Bi$_{4}$AlIn$_{3}$ in Pm, #6 was studied in DFT (PBEsol) (remark: without LO-TO splitting), where its highest-frequency Γ mode without LO–TO splitting equals 264 1/cm.
Ga$_{3}$Sr$_{3}$Ge$_{2}$SbO$_{14}$ in P321, #150 (+3% (0001) biaxial strain, out-of-plane dimension fixed) was studied in r2SCAN meta-GGA, where its lowest zone-center optical phonon frequency (negative if imaginary) equals 37.54 1/cm, its average high-frequency dielectric constant equals 3.225, its n$_{∞}$ (orientational average) equals 1.796 and its double refraction (n$_{e}$ − n$_{o}$) equals 0.009.
Within DFT (PBEsol), In$_{2}$PAs in R3m, #160 (+3% (0001) biaxial strain, out-of-plane dimension fixed) is found to have a lowest zone-center optical phonon frequency (negative if imaginary) of 38.28 1/cm.
Sn$_{2}$Cu$_{2}$ScCa in P-3m1, #164 was studied in DFT (PBEsol), where its enthalpy of formation equals -0.53 eV atom⁻¹.
Within DFT (PBEsol), AgCs$_{5}$I$_{4}$ in I4/mmm, #139 is found to have a lowest zone-center optical phonon frequency (negative if imaginary) of 11.37 1/cm and a n$_{∞}$ (orientational average) of 1.796.
ZnRh$_{2}$Si in P4/mmm, #123 (in the Rh$_{2}$ZnAl lattice) was studied in DFT (PBEsol), where its density of electronic states g(E) within roughly 0.2 eV on either side of the Fermi level equals 0.353 states/eV per atom, its Fermi velocity averaged over the Fermi surface equals 4.785 10⁵ m/s, its direction-averaged Drude plasma frequency equals 4.803 eV, its ab-plane unscreened plasma frequency equals 5.050 eV, its ħω_p,c equals 4.267 eV and its ρ × λ (directional average) equals 14.61 10⁻¹⁶ Ω m².
Na3SeO4H in P-43m was studied in r2SCAN+D4, where its volume per atom equals 14.1 Å3/atom.
Within DFT (PBEsol), BaS$_{2}$ (barium disulfide) in I4/mcm, #140 is found to have a volume per atom of 26.6 Å3/atom. When BaS2 (C2/c) is measured, the volume is 29.04 Å³/atom (diffraction).
Sb$_{2}$AlAs$_{3}$ in P-3m1, #164 was studied in WC, where its enthalpy of formation equals -0.03 eV atom⁻¹.
PbFeMn$_{2}$ in F-43m, #216 was studied in DFT-LDA (remark: not the ground state), where its net magnetization equals 2.19 μ_B/atom.
NaCl-type barium oxide (shear strain of +3% between the [001] and [110] directions) was studied in HSE06 hybrid DFT, where its computed min. direct gap equals 3.325 eV, its E$_{strained}$ − E$_{unstrained}$ equals 2.055 meV atom⁻¹ and its shear stress τ equals 1.113 GPa. Experimentally, unstrained BaO (NaCl type, Fm-3m) has a smallest direct gap of 3.98 eV (single crystal, 2 K, direct gap at X point).
CuBeP in P6$_{3}$mc, #186 was studied in DFT (PBEsol) (remark: without LO-TO splitting), where its highest-frequency Γ mode without LO–TO splitting equals 644 1/cm.